DFT results

Q: What does PBE give for Al5NP4 (space group Imm2) (+0.8% uniaxial strain along [010])?
A: The CBM effective mass is 0.45 m_0.

Task: estimate the PBEsol result for ordered Na₀.₅Li₂.₅P (space group P3m1, trigonal) (-1% biaxial strain in the (0001) plane).
Answer: lowest Γ-point phonon frequency excluding acoustic modes (imaginary reported as negative) 118.9 cm-1, relative permittivity ε_r (electronic contribution, averaged over directions) 6.920 and directionally averaged long-wavelength refractive index 2.631

Q: What does PBEsol give for Pb3Zr2TiO9 (space group Pm) (-2% biaxial strain in the (001) plane)?
A: The unit-cell parameter a is 4.133 Å, the b-axis lattice constant is 3.970 Å, the lattice constant c is 12.52 Å, the D_calc is 8.050 g/cm3, the average nearest-neighbor distance ⟨d_NN⟩ is 2.042 Å and the d_min(O–first shell) is 1.812 Å.

Q: What does PBE+U give for europium nickel silicide (Eu₃Ni₆Si₂) (space group Im3̄m, cubic)?
A: The formation energy per atom is -0.3 eV per atom.

Q: What does PBEsol give for iron chloride (FeCl₂) (space group C2/m, monoclinic) (-1.5% biaxial strain in the (001) plane) (remark: not the ground state)?
A: The largest local magnetic moment (spin contribution) is 3.343 μB.
Experimentally, unstrained FeCl2 (hexagonal, R-3m) has an ordered moment of 4.4 μB (for Fe, neutron diffraction).

Task: estimate the PBE result for indium gallium aluminum nitride (InGa₂Al₃N₆) (space group Cm, monoclinic) (-1.2% biaxial strain in the (010) plane).
Answer: first-shell Ga bond distance (max.) 2.027 Å and out-of-plane strain ε_⊥ for the (010) orientation 0.798 %

Task: estimate the PBEsol result for tungsten manganese silicide (W₂MnSi) (space group Fm3̄m, cubic) (remark: not the ground state).
Answer: mean density of states in a window of roughly ±0.2 eV centred on E_F 0.956 states/eV per atom, mean Fermi velocity ⟨v_F⟩ 3.771 10⁵ m/s, spin polarization ratio near the Fermi energy 41.00 % and largest local magnetic moment (spin contribution) 1.788 μB

Task: estimate the LDA result for PbGe₃Se₄ (space group Pm, monoclinic).
Answer: theoretical lowest direct bandgap 0.824 eV

Task: estimate the PBEsol result for alpha-B (space group R3̄m, rhombohedral) (+1.5% uniaxial strain along [1-100]).
Answer: average strain perpendicular to the loading direction -0.203 %

Task: estimate the SevenNet-l3i5 (machine-learned potential) result for tungsten phosphide (WP) (space group P6̄m2, hexagonal) (-2% uniaxial strain along [11-20]).
Answer: strain energy per atom 2.717 meV atom⁻¹ and uniaxial tensile stress (negative in compression) -2.986 GPa

Q: What does PBE give for Fe7Ni (space group C2/m) (+0.8% uniaxial strain along [100])?
A: The cell volume per atom is 12 Å^3/atom.

Task: estimate the rev-vdW-DF2 result for titanium molybdenum rhenium telluride (TiMo₂ReTe₈) (space group P6̄m2, hexagonal) (at 2 GPa).
Answer: ΔV/V -4.925 %

Task: estimate the r²SCAN result for molybdenum cobalt silicide (MoCoSi₄) (space group R3̄m, rhombohedral) (at 1.5 GPa).
Answer: unit-cell parameter a 3.616 Å, lattice constant c 22.19 Å, D_calc 5.299 g/cm3 and average nearest-neighbor distance ⟨d_NN⟩ 2.297 Å

Q: What does PBEsol give for B₄As₃Sb (space group Cm, monoclinic) (remark: doubtful)?
A: The relative permittivity ε_r (electronic contribution, averaged over directions) is 10.40 and the directionally averaged long-wavelength refractive index is 3.225.

Task: estimate the MACE-MPA-0 (machine-learned potential) result for ordered Si₀.₅Sn₀.₂₅Ge₀.₂₅O₂ (space group Cmm2, orthorhombic) (remark: without LO-TO splitting).
Answer: highest Γ-point phonon frequency 868 cm-1

Q: What does PET-OMat-S (machine-learned potential) give for wurtzite InSb (space group P6₃mc, hexagonal) (+2.4% uniaxial strain along [1-100])?
A: The cell volume per atom is 37 Å^3/atom.
In experiments on unstrained InSb (F-43m), the volume is 33.85 Å³/atom (diffraction).

Q: What does PBE give for ordered Si₀.₅Ge₀.₅ (space group Pmma, orthorhombic) (+1% biaxial strain in the (001) plane, other dimensions held)?
A: The strain energy per atom is 2.188 meV atom⁻¹ and the average in-plane stress (tensile positive) is 1.687 GPa.

Q: What does PBEsol give for cesium manganese chloride (CsMnCl₃) (space group R3m, rhombohedral)?
A: The unit-cell parameter a is 7.174 Å, the lattice constant c is 26.73 Å, the D_calc is 3.691 g/cm3 and the average nearest-neighbor distance ⟨d_NN⟩ is 2.705 Å.
In the lab, CsMnCl3 (R3m) shows a = 7.29, c = 27.48 Å (CsMnCl3-I, rhombohedral, single crystal, X-ray diffraction). In the lab, CsMnCl3 (CsMnCl3 I (rhombohedral, 9-layer), R-3m) shows a density of 3.49 g/cm³ (X-ray density).

Q: What does AM05 give for the Hg-Pb-Sn compound HgPb₂Sn (space group Cm, monoclinic)?
A: The density of states at the Fermi level is 0.495 states/eV per atom and the mean Fermi velocity ⟨v_F⟩ is 10.37 10⁵ m/s.

Task: estimate the PBE result for beta-Ti.
Answer: density of states at the Fermi level 2.180 states/eV per atom and mean Fermi velocity ⟨v_F⟩ 3.013 10⁵ m/s

Q: What does r²SCAN give for the Sr-Hg compound Sr₃Hg (space group Fm3̄m, cubic)?
A: The theoretical E_g is 0.0 eV.

Task: estimate the r²SCAN result for ordered SrZr₀.₅Hf₀.₅O₃ (space group Fm3̄m, cubic).
Answer: theoretical lowest direct bandgap 4.113 eV

Task: estimate the PBEsol result for BC8 C (+2.4% biaxial strain in the (110) plane).
Answer: cell volume per atom 6 Å^3/atom
Experiment gives unstrained C (Fd-3m) a volume of 5.67 Å³/atom (313 K, diffraction).

Q: What does PBEsol give for strontium hafnium tin oxide (Sr₂HfSnO₆) (space group I4/m, tetragonal) (remark: doubtful)?
A: The hole effective mass (harmonic mean over directions) is 2.071 m_0.

Q: What does MACE-MPA-0 (machine-learned potential) give for NaKTaNbO6 (space group R3)?
A: The lowest Γ-point phonon frequency excluding acoustic modes (imaginary reported as negative) is 118.8 cm-1.

Task: estimate the PBEsol result for calcite-type NaNO₃ (at 8 GPa).
Answer: theoretical E_g 3.1 eV

Q: What does HSE06@PBE give for indium gallium aluminum nitride (In₃Ga₂AlN₆) (space group Cm, monoclinic)?
A: The theoretical lowest direct bandgap is 1.537 eV.

Task: estimate the PBE result for the Ta-Ga compound Ta₂Ga₃ (space group P4/m, tetragonal).
Answer: formation energy per atom -0.1 eV per atom

Task: estimate the SCAN result for a 2D form of lead bismuth selenide (PbBi₂Se₄) (+2% uniaxial strain in its plane, at right angles to a shortest lattice vector).
Answer: conduction band minimum below the vacuum level 5.1 eV

Q: What does PET-OMat-S (machine-learned potential) give for HfSiC2 (space group P-4m2)?
A: The formation energy per atom is 0.0 eV per atom.

Task: estimate the vdW-DF result for ScB₇N₈ (space group Imm2, orthorhombic) (remark: doubtful).
Answer: mean density of states in a window of roughly ±0.4 eV centred on E_F 0.087 states/eV per atom

Q: What does LDA give for Cd3BiPAs2 (space group P-6m2)?
A: The mean density of states in a window of roughly ±0.2 eV centred on E_F is 0.206 states/eV per atom.